Computed values

Nb$_6$NiAu [Pm-3, no. 200] was studied in BLYP, where its calculated band gap E$_g$ equals 0.00 eV.

ordered Zn$_{0.5}$Hg$_{0.5}$Te [Pmn2$_1$, no. 31] (pressurized to 1 GPa) was studied in OFR2, where its calculated band gap E$_g$ equals 0.36 eV.

Within DFT (PBEsol), BeLi$_2$SnS$_4$ [I-4, no. 82] is found to have a calculated band gap E$_g$ of 2.49 eV.

Within vdW-DF2, ordered Hf$_{0.5}$Ti$_{0.5}$Se$_2$ [P2/m, no. 10] (remark: doubtful: the gap is so narrow that the bands may be crossed or inverted) is found to have a calculated band gap E$_g$ of 0.09 eV.

Within vdW-DF-cx, TiGe$_3$C$_4$ [R3m, no. 160] (at the lattice parameters of TiSi$_3$C$_4$) is found to have a calculated band gap E$_g$ of 0.96 eV.

MgIn2SeS3 [P1] (+3.6% uniaxial strain along [100], other dimensions held) was studied in HSE06 hybrid DFT, where its calculated band gap E$_g$ equals 2.70 eV.

Al5P4As [Imm2] was studied in r2SCAN meta-GGA, where its calculated band gap E$_g$ equals 1.76 eV.

Within DFT-LDA, B$_3$N$_2$P [I-4m2, no. 119] is found to have a calculated band gap E$_g$ of 1.33 eV.

Within DFT-LDA, BeC2 [P42/mnm] is found to have a calculated band gap E$_g$ of 1.26 eV.

Within sX-LDA, In$_3$N$_2$As [P6$_3$mc, no. 186] is found to have a calculated band gap E$_g$ of 0.00 eV.

Ca$_6$HfO$_8$ [Fm-3m, no. 225] was studied in HISS, where its calculated band gap E$_g$ equals 6.74 eV.

Ba2AuAs [R-3m] was studied in DFT-LDA, where its calculated band gap E$_g$ equals 0.56 eV.

Within HSE06 hybrid DFT, infinite-layer SrCuO$_2$ [P4/mmm, no. 123] (ε$_{biax}$ = +1.6% in the (001) plane, all other strains zero) is found to have a calculated band gap E$_g$ of 0.00 eV. Experiment gives unstrained SrCuO2 (phase not stated) an optical gap of 1.8 eV.

Within LMBJ, β-BeO is found to have a calculated band gap E$_g$ of 9.51 eV. Measurements on BeO (wurtzite, P63mc) find a band gap of 10.59 eV.

CaNiZnSi$_2$ [I-4m2, no. 119] was studied in HSE06 hybrid DFT, where its calculated band gap E$_g$ equals 0.00 eV.

Ga$_2$SeTe$_2$ [Imm2, no. 44] (biaxial ε$_∥$ = +1%, (001) plane) was studied in LC-ωPBE, where its calculated band gap E$_g$ equals 6.52 eV. Measurements on unstrained Ga2SeTe2 (defect zincblende with ordered vacancy planes, F-43m) find a band gap of 1.22 eV (optical transmission and reflectance).

Within HSE06 hybrid DFT, La2NCl [R-3m] (on the lattice of La2CCl) is found to have a calculated band gap E$_g$ of 0.00 eV.

Within HSE06 hybrid DFT, TlCuS [P4/nmm, no. 129] (at the lattice parameters of TlCuSe) is found to have a calculated band gap E$_g$ of 1.11 eV.

ordered GeS$_{1.75}$Te$_{0.25}$ [Pm, no. 6] (at the lattice parameters of Hf$_4$S$_7$Te) was studied in r2SCAN+D3(BJ), where its calculated band gap E$_g$ equals 0.00 eV.

PdPbF$_6$ [R-3m, no. 166] was studied in DD-r2SCANH, where its calculated band gap E$_g$ equals 4.44 eV.

Within r2SCAN+SOC, SrLuPt$_2$Ga$_2$ [P-3m1, no. 164] is found to have a calculated band gap E$_g$ of 0.00 eV.

Within r2SCAN meta-GGA, YInGa$_2$N$_4$ [I-4, no. 82] (biaxial ε$_∥$ = -2.4%, (001) plane) is found to have a calculated band gap E$_g$ of 1.82 eV.

LiCuS [P-6m2, no. 187] was studied in r2SCAN0, where its calculated band gap E$_g$ equals 1.67 eV. In experiments on LiCuS (phase not stated), the optical gap is 2.5 eV (assuming forbidden direct transition, sputtered film, optical transmission and reflection).

W$_2$VMoC$_4$ [R3m, no. 160] (at the lattice parameters of Ti$_2$VMoC$_4$) was studied in HSE06 hybrid DFT, where its calculated band gap E$_g$ equals 0.00 eV.

YZrIr2Al [I-4m2] (+2.4% uniaxial strain along [001]) was studied in HSE06 hybrid DFT, where its calculated band gap E$_g$ equals 0.00 eV.

Within DFT-LDA, Y$_2$RuMg [P4/mmm, no. 123] is found to have a calculated band gap E$_g$ of 0.00 eV.

LaTlS$_2$ [R-3m, no. 166] was studied in HSE03, where its calculated band gap E$_g$ equals 2.51 eV.

Rb4AuCl3 [Pm-3m] was studied in AM05, where its calculated band gap E$_g$ equals 3.61 eV.

MnPd2Cu [Fm-3m] was studied in DFT-LDA, where its calculated band gap E$_g$ equals 0.00 eV.

Cd$_4$Al$_2$PNO$_4$ [Cm, no. 8] was studied in HSE06 hybrid DFT, where its calculated band gap E$_g$ equals 1.11 eV.

ScGaAlN$_3$ [P3m1, no. 156] (biaxial ε$_∥$ = +1.5%, (0001) plane) was studied in vdW-DF-C09, where its calculated band gap E$_g$ equals 1.38 eV.

VInSbF$_6$ [P3, no. 143] was studied in HSE06 hybrid DFT (remark: doubtful: it relaxed to a cell whose proportions differ from the given one's by over 8%), where its calculated band gap E$_g$ equals 2.86 eV.